monoclinic Ba2TiO4 was studied in HSE06 hybrid DFT, where its calculated electronic band gap equals 5.76 eV. Within r2SCAN+rVV10, corrected for spin-orbit coupling, TlCuSe2 in I-42d is found to have a calculated electronic band gap of 0.00 eV. calcite-type FeCO3 was studied in BEEF-vdW, where its calculated electronic band gap equals 0.52 eV. Within HSE06 hybrid DFT, GaCl3 in C2/m is found to have a calculated electronic band gap of 5.85 eV. Tl2CdSnSe4 in I-42m, tetragonal was studied in MS2, where its calculated electronic band gap equals 0.76 eV. Experimentally, it has a band gap of 1.39 eV (optical). Within MS2, BaCuSeF in P4/nmm, tetragonal is found to have a calculated electronic band gap of 1.50 eV. Experiment gives it a band gap of 3.0 eV (optical measurement). Ba3Sr2Ti5O15 in C2/m, monoclinic was studied in r2SCAN meta-GGA, where its calculated electronic band gap equals 2.20 eV. When Ba0.6Sr0.4TiO3 (alloy, Pm-3m) is measured, the optical gap is 3.1 eV (ceramic, UV-vis absorption). Within PBEsol with Hubbard-I f levels, PrB6 in Pm-3m (on the r2SCAN structure) is found to have a calculated electronic band gap of 0.00 eV.